DFT results

We ran r²SCAN on a substitutional O impurity at the N site (O_N) (next to 1 Ge and 2 Si) in Ge1 N8 Si5 (I-4) (1 of 16 replaced) (remark: doubtful: it includes the strain energy of another functional's geometry) and found that its substitution energy is -0.3 eV.

When a rock-salt sodium bromide(110) slab (8.4 Å thick layer) is calculated with r²SCAN, the electron affinity is 1.9 eV. When NaBr (Fm-3m) is measured, the electron affinity is 0.4 eV (experimental parameter quoted from the review by Poole et al.).

When a cesium chromium trichloride(010) slab (C2/m) (7.1 Å thick layer) is calculated with GGA-PBEsol (remark: not the ground state), the largest spin moment on one atom is 3.312 μB.

When an Al4 Cu1 Ru1(11-20) slab (R-3m) (6.1 Å thick layer) is calculated with LDA, the surface energy is 1.6 J/m2.

We ran PBE+D3(BJ) on a 2D sheet of rhombohedral indium monoselenide (2 monolayers) and found that its mean distance to the nearest neighbour is 2.662 Å, its height between the outermost atoms is 13.70 Å and its mean spacing of the layers is 8.324 Å.

When a 2D sheet of S3 Se1 W2 (Pm) (2 monolayers) is calculated with r2SCAN+rVV10, the calculated band gap is 1.3 eV.

When B1 Cs4 Ga3 Se12 (P1) is calculated with GGA-PBE, the mean electron mass is 0.77 m_e.

We ran PBE+D4 on a Bi3 S2 Sb1 Te4(010) slab (Cm) (8.4 Å thick layer) and found that its electron affinity is 4.1 eV.